AlCu2Se4Tl (I-42m); PET-OMat-S (machine-learned potential); volume 24 Å³ per atom
Ga2Al3P2As3 (R3m); rSCAN; volume 22 Å³ per atom
Pd5ZnAs (P4/mmm); PBEsol; volume 15 Å³ per atom
La6P2SSe3 (C2); PBEsol; volume 27 Å³ per atom
MgMn2Sc3 (P4/mmm); HSE06 (remark: doubtful: it relaxed to a cell whose proportions differ from the given one's by over 8%); volume 22 Å³ per atom
Ge2IrMg4Rh (P-6m2); r2SCAN; volume 17 Å³ per atom
Al2BiSb (P-4m2); MS0; volume 31 Å³ per atom
CPTi2 (P63/mmc); LDA; volume 12 Å³ per atom
AsIn4N2P (P-42m); PBEsol; volume 21 Å³ per atom
In5GaSe3S3 (P3m1), +0.75% biaxial strain in the (0001) plane; LDA; volume 26 Å³ per atom
Sb4AlP4As (I-4m2); r2SCAN; volume 27 Å³ per atom
Br4FLi5 (R-3m); r2SCAN; volume 18 Å³ per atom
Cd2HgSSe3Zn (Pmm2); SevenNet-l3i5 (machine-learned potential); volume 27 Å³ per atom
Au2Zn3 (P-3m1); r2SCAN; volume 17 Å³ per atom
AlGaIn2N4 (R3m); HSE06; volume 13 Å³ per atom
BaPdSiGe2 (I4mm); PBEsol; volume 20 Å³ per atom
MgS3Se3Zn5 (P3m1), +1.2% (0001) biaxial strain; PBEsol; volume 22 Å³ per atom
MgZnSi2As4 (Pc); LDA; volume 22 Å³ per atom
MnP-type platinum monogermanide, -3% (001) biaxial strain; r2SCAN+D3(BJ)-ATM; volume 16 Å³ per atom [experimental value: unstrained PtGe (Pnma): volume 16.14 Å³/atom (diffraction)]
AgRuZn2 (Fm-3m); r2SCAN; volume 14 Å³ per atom
GeMgRb2Te4 (I-42m), -1.6% (100) biaxial strain; MACE-MPA-0 (machine-learned potential); volume 37 Å³ per atom
NbCoSi (P4/nmm); LDA; volume 13 Å³ per atom
Ga2InSrZn (Imm2); optB88-vdW; volume 23 Å³ per atom
AgIn3La2 (P3m1), at 6 GPa; MS1; volume 25 Å³ per atom
CGe3Si6 (Cm); PBEsol; volume 19 Å³ per atom
Au2SbSn (R-3m), -0.75% (11-20) biaxial strain; PBEsol; volume 22 Å³ per atom
ScO2 (C2/m), +3% uniaxial strain along [100]; HSE06; volume 11 Å³ per atom
HgSeSn (Cmme), at 1.5 GPa; r2SCAN; volume 26 Å³ per atom
ordered In0.125Ga0.875As (R3m); PET-OMat-S+D3(BJ) (machine-learned potential); volume 24 Å³ per atom
BaMg2S2Se (Immm); PBEsol; volume 24 Å³ per atom
AsAuSi (R3m), uniaxial strain ε = +1.5% along [11-20]; optB88-vdW; volume 24 Å³ per atom
Ta2V3Re (R-3m); PBEsol; volume 15 Å³ per atom